First-principles data

Formula; Symmetry; Case; Theory; Remark; Result; measured
monoclinic Ni4PtFe3; C2/m; -; PBEsol; without LO-TO splitting; top zone-centre optical mode 273 cm⁻¹; -
trigonal Pb2SSe; P3m1; -; r2SCAN; -; calculated energy gap 1.6 eV; PbS0.5Se0.5 (alloy, Fm-3m): band gap 0.33 eV (300 K)
cubic CoCr2; Fd-3m; -; OFR2; -; atomic volume 11 Å³ per atom; -
Ir4Mg3Si; I4/mmm; -; HSE06; without LO-TO splitting; top zone-centre optical mode 406 cm⁻¹; -
orthorhombic In4SeS; Amm2; (001) biaxial strain, ε = +1.5%; HSE06; -; "average DOS within approximately ±0.2 eV of the Fermi level 0.174 states/eV per atom; E_strain 2.510 meV per atom; mean in-plane normal stress in the tension-positive convention 1.002 GPa"; -
triclinic HgGe2O5; P-1; -; TPSSh; -; calculated minimum vertical band gap 2.369 eV; -
trigonal Ni2LuMgP2; P-3m1; -; PBEsol; -; "density 7.019 g/cc; mean distance to the closest neighbouring atom 2.390 Å; a-axis lattice constant 3.783 Å; unit cell dimension c 7.228 Å; ⟨d⟩ from the Lu site to its 14 NNs 2.980 Å"; -
PbIn2O4; Fd-3m; -; HSE06; -; "density 7.794 g/cc; mean distance to the closest neighbouring atom 2.230 Å; a-axis lattice constant 9.486 Å; ⟨d⟩ from the Pb site to its 4 NNs 2.361 Å"; -
rhombohedral ZnHg3STe3; R3m; -; SG4; -; enthalpy of formation -0.1 eV/atom; -
tetragonal CoCr4Ta5; P4/mmm; -; PBEsol; -; atomic volume 14 Å³ per atom; -
tetragonal Ni9Co2Mn; P4/mmm; -; PET-OMat-S (machine-learned potential); -; "single-crystal elastic constant C44 130.2 GPa; Hill-averaged Poisson ratio 0.285; polycrystalline longitudinal elastic wave velocity v_l 5.896 km s⁻¹; transverse sound velocity v_t of the polycrystalline aggregate 3.231 km s⁻¹; Debye temperature from elastic constants 482.6 K"; -
rhombohedral Ni3Ru2Co2; R3m; -; PBEsol; -; atomic volume 11 Å³ per atom; -